compound; symmetry; theory; volume per atom [Å³/atom]; measured
Ba2NiRuTe6; P2; r2SCAN meta-GGA; 31.7; -
SrSc2S4; P2_1/m; r2SCAN meta-GGA; 24.3; SrSc2S4 (Pnma): volume 21.44 Å³/atom (diffraction)
TiW2O7; Pc; r2SCAN+U+rVV10; 11.7; -
Sr5O3; Cmcm; r2SCAN meta-GGA; 25.6; -
SrZnSn5; I4/mmm; r2SCAN meta-GGA; 28.8; -
Zr2GeN4; P21/m; r2SCAN meta-GGA; 12.7; -
Mn7Ir2Ga; I41/amd; r2SCAN meta-GGA; 14.1; -
ScNbOSe3; P-1; r2SCAN+rVV10; 20.5; -